First-principles data

Q: What does rVV10 give for tetragonal CHN in I4mm (external pressure of 0.5 GPa)?
A: The lowest zone-center optical phonon frequency (negative if imaginary) is 232.3 cm^-1.

Task: estimate the r²SCAN result for C2 Cr1 Mo2 N2 Nb1 in P-3m1 (+3% [11-20] uniaxial strain).
Answer: average strain perpendicular to the loading direction -0.662 %

Q: What does r²SCAN+D3(BJ) give for Pd1 Se6 Ta2 in C2/m?
A: The calculated density is 7.873 g/cm3, the average nearest-neighbor distance ⟨dNN⟩ is 2.549 Å, the lattice parameter a is 13.48 Å, the unit-cell parameter b is 3.548 Å, the c-axis lattice parameter is 8.642 Å and the angle β between the conventional lattice vectors a and c is 106.0 degrees.
When it is measured, a = 12.418, b = 3.369, c = 10.395 Å (layered monoclinic, single crystal, 100 K, synchrotron single-crystal XRD, on the paper's own axes).

Task: estimate the LDA result for Au1 Ni1 Pd4 Sn2 in Pmmm.
Answer: electronic density of states near the Fermi level (within about 0.2 eV) 0.478 states/eV per atom